Simulation summary

r²SCAN+rVV10 predicts that the (0001) surface of AlB2-type MgB2 (P6/mmm) has a surface energy of 2.3 J/m2. r²SCAN+rVV10 predicts that HfScN$_2$ (No. 194) has a formation energy of -2.1 eV/atom. r2SCAN meta-GGA predicts that Zr2RhAu3 (P4mm) has a bulk modulus of 169 GPa. r²SCAN+rVV10 predicts that Al$_2$Ag$_2$TeSe$_3$ (No. 5) has a volume of 26 Å³/atom. r2SCAN meta-GGA predicts that PdCuF$_4$ (No. 14) has a calculated band gap of 0.6 eV. r2SCAN meta-GGA predicts that Au$_2$PdSe (No. 63) has a magnetic moment of 0.0 μB/atom. r2SCAN meta-GGA predicts that MgZn7Se8 (F-43m) has a density of 4.99 g/cm³, an energy above competing phases of 9 meV/atom and a cohesive energy of 2.93 eV/atom. r2SCAN meta-GGA predicts that CoTi2S4 (C2/m) has a density of 4.12 g/cm³, a cohesive energy of 5.04 eV/atom and a states at Fermi level of 0.377 per eV per atom. r²SCAN+rVV10 gives the (100) surface of Ga3W(NO2)4(NO3)16 (P1) (remark: perhaps lowered by a distortion) a surface energy of 0.1 J/m2. HSE06+D3 predicts that CaP (calcium monophosphide) (No. 189) has a formation energy of -1.3 eV/atom. r²SCAN+U+rVV10 predicts that TiNiLa$_2$O$_6$ (No. 14) has a bulk modulus of 174 GPa. r2SCAN meta-GGA predicts that the (0001) surface of GdAl2Ge2 (P-3m1) has a surface energy of 0.8 J/m2. r²SCAN+rVV10 predicts that the NbZrN$_2$(100) surface (No. 123) has a surface energy of 2.4 J/m2. r²SCAN+rVV10 gives Ga4Al2O9 (C2/m) a mean surface energy of the equilibrium shape of 1.25 J/m², a share of the equilibrium shape on its main form of face of 48 %, a flatness of the equilibrium shape of 1.34, an elongation of the equilibrium shape of 1.14, a sphericity of the equilibrium shape of 0.836 and a formation energy of a 5 nm particle of -2.438 eV per atom. r2SCAN meta-GGA predicts that the orthorhombic dibarium silicate(001) surface (No. 62) has an adsorption energy of whole H2 in r2SCAN of -0.10 eV. r2SCAN meta-GGA gives the Cd1 Pd1 Zr4(103) surface (P4/mmm, tetragonal) a work function of 4.0 eV. r²SCAN+rVV10 predicts that the Zn$_2$Ag$_3$Ba(100) surface (No. 63) has a surface energy of 0.9 J/m2. r2SCAN meta-GGA gives matlockite-type bismuth(III) oxychloride a volume of 19 Å³/atom. Measurements on BiOCl (P4/nmm) find a volume of 18.52 Å³/atom (diffraction). r2SCAN meta-GGA predicts that WGe$_{63}$ (No. 215) has a bulk modulus of 72 GPa. DFT (PBEsol) predicts that HfSc$_2$N$_3$ (No. 164) has a shear modulus of 180 GPa and a Young's modulus of 430 GPa. r²SCAN+D4 predicts that Sb$_2$OSe$_2$ (No. 129) has an exfoliation energy of 26.8 meV/Å² and an exfoliation energy without the dispersion term of 12.38 meV/Å². r2SCAN meta-GGA predicts that Ta$_3$YN$_6$ (No. 206) has a mean surface energy of the equilibrium shape of 1.126 J/m², a share of the equilibrium shape on its main form of face of 100 %, a flatness of the equilibrium shape of 1, an elongation of the equilibrium shape of 1, a sphericity of the equilibrium shape of 0.85 and a formation energy of a 5 nm particle of -1.269 eV per atom. r2SCAN meta-GGA gives AlPtTi (No. 194) (non-spin-polarized) a calculated band gap of 0.0 eV. r²SCAN+U+rVV10 gives KCo(C$_2$H$_8$N$_2$)(CO$_3$)$_2$·H$_2$O (No. 13) a barrier to sliding of 20.88 meV/Å² and a barrier to sliding, at the harder gap if there are two of 20.88 meV/Å².